PBE+rVV10L gives SnSb in Fm$\bar{3}$m (with the lattice vectors of SnAs) a calculated band gap of 0.00 eV. Experimentally, unstrained SnSb (alloy, R-3m) has a band gap of 0 eV (metallic, no gap).
WC predicts that In$_{2}$GaN$_{3}$ in Immm has a calculated band gap of 0.17 eV.
DFT-HSE06 gives OsAsS in P2$_{1}$/c (with the lattice vectors of FeAsS) a calculated band gap of 1.91 eV.
DFT (LDA) gives Pb$_{2}$TeS in P4/mmm a calculated band gap of 0.00 eV.
DFT-HSE06 predicts that Cd2SSe in P-6m2 has a calculated band gap of 0.72 eV.
GW (G0W0@PBE) predicts that Al$_{2}$AsSb in P$\bar{4}$m2 (uniaxially strained by -2.4% along [001]) has a calculated band gap of 1.19 eV.
B3LYP predicts that CaMg$_{2}$N$_{2}$ in P$\bar{3}$m1 has a calculated band gap of 3.89 eV. In the lab, it shows a band gap of 3.2 eV (trigonal P-3m1, powder, 300 K, diffuse reflectance).
GW (G0W0@PBE) predicts that zinc-blende BP in F-43m has a calculated band gap of 1.94 eV. In experiments on BP (F-43m), the band gap is 2.0 eV (adamantine, 300 K).
DFT-PBE gives CuAu-ordered GaAlN2 in P-4m2 (+2.4% biaxial strain in the (001) plane) a calculated band gap of 2.76 eV.
HSE06@PBE gives Al2PAs in P-4m2 (+2% biaxial strain in the (001) plane, other dimensions held) a calculated band gap of 1.98 eV.
HSE06@PBE gives Li$_{8}$SeO$_{3}$ in Pm$\bar{3}$m a calculated band gap of 4.05 eV.
WC predicts that 2H-SiC in P63mc (-1.2% uniaxial strain along [0001]) has a calculated band gap of 2.23 eV. As measured, unstrained SiC (2H, P63mc) has a band gap of 3.2 eV.
DFT-PBEsol gives AlNbCO in P3m1 a calculated band gap of 0.00 eV.
vdW-DF-cx gives TaNbW$_{2}$ in P4/mmm a calculated band gap of 0.00 eV.
DFT (LDA) gives RuO2 in P42/mnm (+3% biaxial strain in the (001) plane, other dimensions held) a calculated band gap of 0.00 eV. As measured, unstrained RuO2 (P42/mnm) has a band gap of 0 eV (a metal, no gap).
HSE06@PBE gives rhombohedral LaAlO$_{3}$ in R$\bar{3}$c a calculated band gap of 5.95 eV. In the lab, it shows a band gap of 5.6 eV (single crystal, optical measurement).
HSE06@PBE gives LiF in Fm-3m (at 1.5 GPa) a calculated band gap of 11.55 eV. In experiments on LiF (Fm-3m) at ambient pressure, the band gap is 13.6 eV (direct, at zone centre).
DFT-PBEsol gives 2H delafossite CuAlO$_{2}$ a calculated band gap of 1.96 eV.
DFT-PBE gives NaRhO$_{2}$ in R$\bar{3}$m (with the lattice vectors of CuRhO$_{2}$) (remark: doubtful: the gap is so narrow that the bands may be crossed or inverted) a calculated band gap of 0.06 eV. Measurements on unstrained NaRhO2 (R-3m) find a band gap of 1.8 eV (298 K, UV-vis diffuse reflectance).
DFT (LDA) gives GaAlSb$_{2}$ in P$\bar{4}$m2 ((001) in-plane biaxial strain of +2.4%, no out-of-plane cell relaxation) a calculated band gap of 0.00 eV.
GW (G0W0@PBE) gives w-AlN (at 5 GPa) a calculated band gap of 6.03 eV. When AlN (2H, P63mc) at ambient pressure is measured, the band gap is 6.2 eV (direct).
WC predicts that rock salt SrSe has a calculated band gap of 2.05 eV. As measured, it has a band gap of 3.81 eV (NaCl structure, 2 K, indirect, X-Gamma).
PBE0@PBE predicts that wurtzite CdSe has a calculated band gap of 2.18 eV. As measured, it has a band gap of 1.74 eV (300 K).
GW (G0W0@PBEsol) gives AlPO4 in I-4 (at 4 GPa) a calculated band gap of 9.41 eV. As measured, AlPO4 (phase not stated) at ambient pressure has an optical gap of 8.1 eV.
WC predicts that hcp Lu (uniaxially strained by +1% along [0001]) has a calculated band gap of 0.00 eV. In experiments on unstrained Lu (P63/mmc), the band gap is 0 eV (a metal, no gap).
TASK predicts that cubic SrCl$_{2}$ ((110) biaxial strain, ε = -0.5%) has a calculated band gap of 7.76 eV. When unstrained SrCl2 (Fm-3m) is measured, the band gap is 7.5 eV.
HSE06+D3(BJ) predicts that cubic SrF2 in Fm-3m (at 5 GPa) has a calculated band gap of 9.50 eV.
DFT-HSE06 gives ScGaN$_{2}$ in P$\bar{4}$m2 (with the lattice vectors of ScAlN$_{2}$) a calculated band gap of 3.36 eV.
HSE06@PBE gives Ba2ZnWO6 in Fm-3m a calculated band gap of 4.87 eV.
HSE03 predicts that delafossite ScCuO$_{2}$ in R$\bar{3}$m has a calculated band gap of 3.36 eV. In experiments on it, the optical gap is 3.88 eV (3-layer polytype, powder, UV-vis absorption spectra).
PBE0 predicts that zircon-type LuVO4 in I41/amd has a calculated band gap of 5.14 eV. Measurements on it find a band gap of 3.8 eV (single crystal).
DFT-HSE06 predicts that ZnSiN$_{2}$ in P3m1 ((10$\bar{1}$0) biaxial strain, ε = +1%) has a calculated band gap of 1.93 eV.